{"compound": "Sn3Ge8Pb", "space_group": "P3m1", "system": "(11-20) in-plane biaxial strain of -2.25%", "method": "DFT-PBEsol", "lowest q = 0 optical phonon frequency ν_opt (minus sign if imaginary) [1/cm]": 21.20}
{"compound": "kesterite CZTS", "system": "under uniaxial strain of +3% in the [001] direction, other dimensions fixed", "experiment": "unstrained Cu2ZnSnS4 (I-4): highest zone-centre phonon 352 cm⁻¹ (single crystal, polarised Raman scattering)", "method": "HSE12s", "remark": "without LO-TO splitting", "ω_max(Γ) [1/cm]": 350}
{"compound": "Rh8CoNi", "space_group": "P2/m", "method": "AM05", "remark": "doubtful: it includes the strain energy of another functional's geometry", "E_f [eV per atom]": 0.04}
{"compound": "zinc indate (ZnIn2O4)", "space_group": "Cmcm", "method": "r²SCAN+D3(BJ)-ATM", "E_f [eV per atom]": -1.66}
{"compound": "CaMg2AsSb", "space_group": "P3m1", "method": "DFT (r2SCAN)", "calculated lowest direct bandgap [eV]": 1.595}
{"compound": "InAlZnO4", "space_group": "R3m", "method": "DFT (r2SCAN)", "calculated density [g cm⁻³]": 5.737, "average nearest-neighbor distance ⟨d_NN⟩ [Å]": 1.946, "lattice constant a [Å]": 3.257, "c-axis lattice parameter [Å]": 25.64, "⟨d_NN⟩ (Al site, 5-fold coordination) [Å]": 1.879}
{"compound": "LiAgTe", "space_group": "F-43m", "method": "DFT-PBEsol", "volume [Å³/atom]": 22.9}
{"compound": "Mg2Zn4SSe2Te3", "space_group": "Pm", "method": "r²SCAN+D4", "average ε_∞": 6.164, "n_∞ (orientational average)": 2.483}
{"compound": "Ti3InN", "space_group": "Pm-3m", "method": "DFT (LDA)", "volume [Å³/atom]": 13.9}
{"compound": "K2NiF4-type rubidium tetrafluorozincate", "method": "DFT (r2SCAN)", "mean κ_lat (T = 300 K) [W/(m K)]": 2.264, "κ_L (⊥ c, 300 K) [W/(m K)]": 2.656, "lattice thermal conductivity parallel to c (300 K) [W/(m K)]": 1.478, "mean phonon thermal conductivity κ_ph at 300 K, excluding phonon-isotope scattering [W/(m K)]": 2.268}
{"compound": "Ag2AcLaSe4", "space_group": "P2/m", "method": "DSH", "calculated lowest direct bandgap [eV]": 3.111}
{"compound": "Cs2PbBr4", "space_group": "C2/m", "system": "(010) in-plane biaxial strain of +1%", "method": "PET-OMat-S (machine-learned potential)", "volume [Å³/atom]": 43.0}
{"compound": "Ga4AlN4As", "space_group": "I-4m2", "method": "HISS+SOC", "volume [Å³/atom]": 12.7}
{"compound": "AlBN2", "space_group": "Pmn2_1", "method": "hybrid DFT (HSE06)", "calculated band gap [eV]": 5.66}
{"compound": "Mn5Ge", "space_group": "Cmmm", "method": "DFT (LDA)", "net spin moment [μB/atom]": 0.54}
{"compound": "InAl2NP2", "space_group": "I-4m2", "system": "+0.75% shear strain between [100] and [001]", "method": "DFT (r2SCAN)", "remark": "without LO-TO splitting", "ω_max(Γ) [1/cm]": 496}
{"compound": "B2PAs", "space_group": "P-4m2", "system": "-0.75% biaxial strain in the (100) plane", "method": "DFT-PBEsol", "volume [Å³/atom]": 12.3}
{"compound": "InHBrI", "space_group": "R3m", "system": "at the lattice parameters of YHBrI", "method": "r²SCAN+D3(BJ)", "calculated band gap [eV]": 0.36}
{"compound": "NiAs-type scandium monotelluride", "system": "(11-20) in-plane biaxial strain of +1%", "experiment": "unstrained ScTe (NiAs type, P63/mmc): a = 4.12, c = 6.748 Å (298 K); unstrained ScTe (hexagonal, P63/mmc): density 5.65 g/cm³ (298 K)", "method": "DFT (r2SCAN)", "lattice constant a [Å]": 4.158, "c-axis lattice parameter [Å]": 6.992, "calculated density [g cm⁻³]": 5.526, "average nearest-neighbor distance ⟨d_NN⟩ [Å]": 2.957, "shortest Sc–neighbor distance in the first coordination shell [Å]": 2.957, "maximum first-shell bond length around scandium [Å]": 2.968}
{"compound": "Ti6Mn3TlSn2", "space_group": "Cmmm", "method": "hybrid DFT (HSE06)", "remark": "without LO-TO splitting", "ω_max(Γ) [1/cm]": 312}
{"compound": "LiRhF4", "space_group": "Cmmm", "method": "hybrid DFT (HSE06)", "remark": "doubtful: two programs disagree under PBEsol", "maximum first-shell bond length around fluorine [Å]": 2.240}
{"compound": "NaLiV2S4", "space_group": "P-3m1", "method": "hybrid DFT (HSE06)", "volume [Å³/atom]": 15.0}
{"compound": "RbScTe2", "space_group": "R-3m", "system": "-0.5% [1-100] uniaxial strain", "method": "PET-OMat-S (machine-learned potential)", "volume [Å³/atom]": 34.7}
{"compound": "KTlI2", "space_group": "R3m", "system": "+4.5% uniaxial strain along [11-20]", "method": "DFT-PBEsol", "lowest q = 0 optical phonon frequency ν_opt (minus sign if imaginary) [1/cm]": 40.67, "average ε_∞": 4.117, "n_∞ (orientational average)": 2.029}
{"compound": "indium monosulfide (InS)", "space_group": "C2/m", "experiment": "InS (Pnnm): band gap 1.9 eV (single crystal, 300 K, optical measurements)", "method": "HSE06+D3(BJ)", "calculated band gap [eV]": 1.62}
{"compound": "ordered Ti0.2Zr0.8", "space_group": "R-3m", "method": "DFT (LDA)", "calculated band gap [eV]": 0.00}
{"compound": "chalcopyrite silver gallium sulfide", "space_group": "I-42d", "experiment": "band gap 2.73 eV (chalcopyrite, 300 K)", "method": "GW (G₀W₀@r²SCAN)", "calculated band gap [eV]": 2.29}
{"compound": "Hf2ZrLiN", "space_group": "P4/mmm", "method": "PET-OMat-S (machine-learned potential)", "remark": "without LO-TO splitting", "ω_max(Γ) [1/cm]": 552}
{"compound": "Mg2Rh3In", "space_group": "Cmmm", "system": "-2.25% [100] uniaxial strain", "method": "hybrid DFT (HSE06)", "calculated band gap [eV]": 0.00}
{"compound": "Hf2WNi", "space_group": "P4/mmm", "system": "at the lattice parameters of Ti2WNi", "method": "LAK", "density of states within about 0.2 eV of the Fermi energy [states/eV per atom]": 0.703, "mean magnitude of the group velocity on the Fermi surface [10⁵ m/s]": 4.480}
{"compound": "Ba2NiLi", "space_group": "R3m", "method": "DFT-PBEsol", "E_f [eV per atom]": 0.09}
{"compound": "AuAsO2", "space_group": "P2_1/m", "system": "(001) in-plane biaxial strain of +1.6%", "method": "SevenNet-l3i5 (machine-learned potential)", "remark": "doubtful: it relaxed to a cell whose proportions differ from the given one's by over 8%", "volume [Å³/atom]": 16.7}